DFT results

Q: What does r²SCAN give for bcc W?
A: The volume per atom is 16.0 Å³/atom.
Experiment gives it a volume of 15.85 Å³/atom (diffraction).

Q: What does GGA-PBEsol give for trigonal Pb₂SSe [P3m1]?
A: The m_h* (harmonic average over directions) is 0.259 m_0, the second-order elastic constant C11 is 55.26 GPa, the second-order elastic constant C12 is 57.32 GPa, the second-order elastic constant C13 is 10.20 GPa and the second-order elastic constant C33 is 72.64 GPa.